DFT results

Task: estimate the LDA+U result for Cs2NaFeF6 in Fm-3m.
Answer: largest spin moment on one atom 4.244 μB

Measurements on CrCl3 (R-3) find an ordered moment of 2.86 μB (for Cr, at 5.5 K, by neutron diffraction, on a single crystal).
Task: estimate the LDA+U result for rhombohedral chromium(III) chloride.
Answer: largest spin moment on one atom 3.085 μB

Task: estimate the DFT-r2SCAN result for the (100) surface of CaRuO3 in Pnma (5.5 Å film).
Answer: largest spin moment on one atom 0.978 μB

Q: What does DFT-PBEsol give for a neutral Zr vacancy in Zr2GeSiO8 in P-4m2 (24-atom cell) (remark: doubtful)?
A: The largest spin moment on one atom is 0.522 μB.

As measured, unstrained H2NiO2 (beta, brucite type, P-3m1) has an ordered moment of 2 μB (powder, for Ni, neutron diffraction).
Task: estimate the SCAN result for H₂NiO₂ in P3̄m1 (ε_biaxial = +0.75%, strain plane (0001)).
Answer: largest spin moment on one atom 1.725 μB

Task: estimate the DFT-PBE result for substitutional N on the O site (NO) (site 1 of 9) in Ba₂SrTi₃O₉ in Pm (11.1% N doping) (remark: doubtful).
Answer: largest spin moment on one atom 0.603 μB

Q: What does DFT-r2SCAN give for Mn₄Al₁₁ in P1̄ (remark: doubtful: the moment doesn't fit the electron count, so bands are partly filled on this k-mesh)?
A: The largest spin moment on one atom is 2.110 μB.

Q: What does DFT-r2SCAN give for substitutional Hg on the Y site (HgY) in YAlN₂ in R3̄m (1-in-7 replacement)?
A: The largest spin moment on one atom is 0.105 μB.

Q: What does HSEsol give for Ti2HfVO8 in Pm?
A: The largest spin moment on one atom is 0.978 μB.

Task: estimate the PW91 result for a (0001) film of Ag (about 14 Å thick, with Ni for the outermost Ag) (remark: doubtful).
Answer: largest spin moment on one atom 0.685 μB

Task: estimate the DFT-PBE result for a neutral missing Zn atom (VZn) in Mg₃ZnO₄ in Pm3̄m (calculated in a cell of 32 atoms).
Answer: largest spin moment on one atom 0.130 μB

Task: estimate the DFT-PBEsol result for substitutional N on the O site (NO) in rutile titanium dioxide (-1.2% biaxial strain in the (001) plane, 1/16 doping) (remark: doubtful).
Answer: largest spin moment on one atom 0.448 μB